Simulation summary

Q: What does GGA-PBEsol give for Sr substituting for Ca (8-fold site) in Ca4MgAg5 (P4/mmm) (1 in 16)?
A: The substitution energy E_sub is 0.22 eV.

Task: estimate the GGA-PBEsol result for a neutral Pt-on-Mn antisite (site 2 of 2) in Mn3PtN (P-4m2) (40-atom cell, from the pure elements).
Answer: ΔEf 1.26 eV

Task: estimate the r²SCAN result for WReS4 (Pmmn).
Answer: electronic DOS in a window of about ±0.4 eV centered on the Fermi energy 0.388 states/eV per atom

Q: What does MS1 give for the ZrCuGaSe3(110) surface (Cmcm) (d_slab = 10.8 Å)?
A: The ionisation energy is 5.04 eV.

Task: estimate the PBEsol+DMFT result for the H2MnOCl2(100) surface (Pnma) (d_slab = 8.9 Å).
Answer: max. long-lived d moment (PM state) 4.881 Bohr magnetons and largest instantaneous d-shell moment m_inst 4.893 Bohr magnetons

Q: What does SOGGA give for the point defect Zn_Cu in CsCu3O2 (P-3m1) (sublattice concentration 1/18)?
A: The net spin magnetization integrated over the cell is 1.002 Bohr magnetons and the largest atomic spin magnetic moment is 0.128 Bohr magnetons.

Q: What does HSEsol give for a neutral Te vacancy (next to 3 In) in a sheet of InSbSeTe2 (35-atom cell) (remark: doubtful)?
A: The ionisation energy is 4.79 eV.

Task: estimate the r²SCAN result for a (100) film of In2Te (around 9 angstroms thick, outermost indium swapped out for thallium).
Answer: electronic DOS in a window of about ±0.2 eV centered on the Fermi energy 0.376 states/eV per atom

Q: What does rVV10 give for Nb10SeO3 (Amm2) (remark: doubtful)?
A: The electronic DOS in a window of about ±0.4 eV centered on the Fermi energy is 0.758 states/eV per atom.

Task: estimate the r²SCAN result for the Ni3Cu2Al(0001) surface (P-3m1) (d_slab = 12.3 Å).
Answer: surface energy γ 2.13 J/m²

Task: estimate the GGA-PBEsol result for ZnSbTe2Cl (C2/m).
Answer: volume per atom 27.5 Å3/atom

Task: estimate the PBEsol+SOC result for chalcopyrite CuInS2.
Answer: calculated HOMO-LUMO gap 0.000 eV

Task: estimate the PET-OMat-S (machine-learned potential) result for the Ti5Zn4Al(110) surface (P4/mmm) (d_slab = 4.0 Å).
Answer: surface energy γ 1.55 J/m²

Q: What does GGA-PBEsol give for the SrCaSb(100) surface (I4/mmm) (d_slab = 7.2 Å)?
A: The work function is 2.93 eV.

Experiment gives CuP2BiSe6 (P-31c) a band gap of 1.2 eV (powder, 295 K, diffuse reflectance).
Q: What does LDA give for CuP2BiSe6 (R-3)?
A: The calculated band gap is 1.08 eV.

Task: estimate the r²SCAN result for Fe2Sc4Si3Ge (Cm).
Answer: volumetric mass density 4.616 g/cm3, average nearest-neighbor distance 2.496 Å, a-axis lattice constant 6.346 Å, b lattice parameter 8.289 Å, cell parameter along the c axis 6.346 Å and ∠(a, c) of the conventional cell 104.9 degrees